Computed values

Calculations on neutral Ba_Sr (site 2 of 2) in ordered Ba0.25Sr0.75S [Cmmm] (supercell size: 48 atoms) with r2SCAN yield an average outward breathing displacement of the defect's nearest neighbours of 0.077 Å and a displacement d_max of the most displaced host atom of 0.085 Å.
With PBEsol, we obtain for CuNi3Al6 [Amm2] an average volume per atom of 12.7 Å³ per atom.
With LDA, we obtain for Cu3AsS4 [P-43m] an electronic density of states near the Fermi level (within about 0.4 eV) of 0.392 states/eV per atom.
Calculations on Sn3Ge7Si6 [Cm] with r2SCAN yield an electronic density of states near the Fermi level (within about 0.4 eV) of 0.046 states/eV per atom.
With r2SCAN, we obtain for Y6ZnTe3S2 [C2/m] a unit cell dimension a of 7.166 Å, a lattice parameter b of 12.39 Å and a length of lattice vector c of 7.405 Å.
Calculations on Sc2HfN2 [R-3m] with r2SCAN+rVV10+SOC yield an electronic density of states near the Fermi level (within about 0.4 eV) of 0.525 states/eV per atom.
With PBEsol, we obtain for As_P in Nb4CoP [P4/mcc] (sublattice concentration 1/4) a substitution energy of 1.12 eV.
Calculations on Hf4SiP [P4/mcc] with HSE06 yield a calculated band-gap energy of 0.00 eV.
Calculations on Y_Ca (8-fold site) in Ca4IrO6 [R-3c] (sublattice concentration 1/16) with PBEsol yield a net spin magnetisation per cell of 3 μB and a largest on-site spin moment of 0.383 μB.
Calculations on MgZn3Hf4N8 [C2] with r2SCAN yield an average volume per atom of 13.6 Å³ per atom.
With HSE06, we obtain for a 2D sheet of CaTlSCl [R3m] (1-layer slab) (remark: doubtful) a conduction band minimum below the vacuum level of 4.01 eV.
With HSE06, we obtain for neutral Ag_i in Ag2Te3Mo3O16 [C2] (supercell size: 24 atoms) a calculated largest gap near EF of 2.643 eV and a calculated gap between the highest occupied and lowest unoccupied levels of 0.000 eV. When undoped Ag2Te3Mo3O16 (C2) is measured, the band gap is 2.85 eV.
Calculations on a thin film exposing the (001) face of CaMgF4 (~8 Å thick, indexed on the ordered crystal's axes, outermost F replaced by Br) with LDA yield a calculated band-gap energy of 4.26 eV.
Calculations on Sr4IrPd [C2/c] with PBEsol yield an average volume per atom of 31.1 Å³ per atom.
With PBEsol, we obtain for Rb2InBiBr6 [R3] a formation energy from the elements of -1.28 eV/atom.
Calculations on MgSc7Rh2Ag6 [I4mm] with LDA yield an electronic density of states near the Fermi level (within about 0.4 eV) of 0.805 states/eV per atom and an energy relative to the composition-weighted average of Sc4RhAg3 and Mg4RhAg3 in their P4/mmm forms of 3.734 meV per atom.
With r2SCAN, we obtain for neutral V_Si in Zr2MoSi2 [P4/mbm] (supercell size: 30 atoms) an electronic density of states near the Fermi level (within about 0.4 eV) of 0.443 states/eV per atom.
Calculations on Ge_Sn in Cu3Sn2Bi [P63/mmc] (sublattice concentration 1/12) with PBEsol yield an electronic density of states near the Fermi level (within about 0.4 eV) of 0.393 states/eV per atom.
With HSE06, we obtain for the (11-20) face of Cd5SSe3Te [R3m] (d_slab = 8.6 Å) a specific surface energy of 0.27 J/m2.
With LDA, we obtain for the (10-10) surface of Zr6GeBi2 [P-62m] (6.6 Å film) an E_vac − EF of 4.02 eV.
Calculations on CaCoNiSi2 [I-4m2] with PBEsol yield a calculated band-gap energy of 0.00 eV.
Calculations on S_O (site 3 of 3) in tungsten trioxide (WO3) [P212121] (sublattice concentration 1/24) with HSE06 yield a calculated largest gap near EF of 1.843 eV and a calculated gap between the highest occupied and lowest unoccupied levels of 1.843 eV. Measurements on undoped WO3 (P21/c) find a band gap of 2.75 eV.
With PBEsol, we obtain for neutral Zn_i in Zr4ZnO2 [P21/m] (28-site supercell, all Δμ = 0 relative to the elemental phases) a formation energy E_f of 3.98 eV.
Calculations on the (0001) surface of CaIrO3 [R-3] (14.5 Å film) with optB88-vdW yield an electronic density of states near the Fermi level (within about 0.2 eV) of 0.550 states/eV per atom, an electron spin polarization in an energy window around EF of -58.03 % and a largest on-site spin moment of 0.630 μB.
Calculations on the (10-10) face of Sr2CdO3 [P-3m1] (d_slab = 15.4 Å) with r2SCAN (remark: doubtful: the cells may differ in a second way, such as a distortion that only some of them made, so their differences needn't come from the stated change) yield a valence band maximum below the vacuum level of 3.64 eV.
With PBEsol, we obtain for the (100) face of SrRhZn [P4/nmm] (d_slab = 9.0 Å) an E_vac − EF of 3.18 eV.
Calculations on a thin film exposing the (110) face of TiNb (roughly 10 Å in thickness, outermost Nb sites occupied by Ga) with OFR2 yield an electronic density of states near the Fermi level (within about 0.2 eV) of 1.107 states/eV per atom.
Calculations on the (101) face of Cs2TeI4 [I4/mmm] (d_slab = 19.3 Å) with HSE06 yield a conduction band minimum below the vacuum level of 2.99 eV.
With rMS-RPBEl, we obtain for Pd_Al in Cr3Si-type Mo3Al (sublattice concentration 1/8) an electronic density of states near the Fermi level (within about 0.4 eV) of 0.507 states/eV per atom.
Calculations on the (0001) face of La2Pd6P [R-3m] (d_slab = 11.3 Å) with optB88-vdW (remark: doubtful: it includes the strain energy of another functional's geometry) yield a specific surface energy of 1.20 J/m2.
Calculations on Hf3N [P6322] with PBEsol yield an electronic density of states near the Fermi level (within about 0.4 eV) of 0.544 states/eV per atom, a Hill-averaged shear modulus GH of 84.46 GPa, a VRH-averaged elastic modulus E of 216.7 GPa, an elastic tensor component C11 of 273.8 GPa, an elastic tensor component C12 of 119.0 GPa and an elastic tensor component C13 of 101.8 GPa.
Calculations on Cl_S (site 1 of 2) in Y8CP3S4 [R-3m] (sublattice concentration 1/8) with r2SCAN+SOC yield an electronic density of states near the Fermi level (within about 0.4 eV) of 0.293 states/eV per atom.